Computed values

* fluorite-type barium difluoride, C2/m before relaxation: PBEsol theoretical lowest direct bandgap 6.947 eV [experiment: smallest direct gap = 11.0 eV (far-UV reflectance)]
* MgCd$_3$ZnTe$_5$ (magnesium cadmium zinc telluride) [#160]: SOGGA hole effective mass m$_h$* harmonically averaged over directions 0.201 m₀
* Ca4SeS5 [Cm]: OFR2 average volume per atom 22.2 Å³/atom
* Rb2AsCl5 [I4mm]: MACE-MPA-0 (machine-learned potential) (remark: without LO-TO splitting) highest optical phonon frequency at Γ 358 cm⁻¹
* Hf$_4$CoPd intermetallic [#123]: MACE-MPA-0 (machine-learned potential) elastic stiffness constant C$_{44}$ 63.84 GPa, Poisson's ratio (Voigt–Reuss–Hill average) 0.319, longitudinal wave speed c$_L$ in a polycrystal 3.915 km s⁻¹, polycrystalline shear wave velocity 2.020 km s⁻¹, Debye temperature derived from elastic moduli 254.0 K
* TiTaNbRh [F-43m]: PBEsol (remark: without LO-TO splitting) highest optical phonon frequency at Γ 246 cm⁻¹
* Cs$_3$Ag$_2$Cl$_2$Br$_3$ [#139]: rMS-RPBEl average electron effective mass 0.45 m₀
* CaCd2ZnTe4 [R3m]: PBEsol (remark: doubtful: the cell is unstable against strain in DFT) elastic stiffness constant C$_{11}$ 51.15 GPa, elastic stiffness constant C$_{12}$ 30.78 GPa, elastic stiffness constant C$_{13}$ 26.63 GPa, elastic stiffness constant C$_{33}$ 67.52 GPa, elastic stiffness constant C$_{44}$ -7.38 GPa
* MgCdZn$_2$Te$_3$Se [#8]: MGGAC hole effective mass m$_h$* harmonically averaged over directions 0.387 m₀
* Hf$_4$Au$_4$InGa$_3$ intermetallic [#215], P = 3 GPa: HSE06 (remark: without LO-TO splitting) highest optical phonon frequency at Γ 201 cm⁻¹
* Y$_2$BiO$_2$ (yttrium bismuth oxide) [#139]: PBEsol lowest zone-center optical phonon frequency (negative if imaginary) 62.15 cm⁻¹
* Cd6TiO8 [Fm-3m]: r²SCAN+D3(BJ) (remark: doubtful) static k value 18.5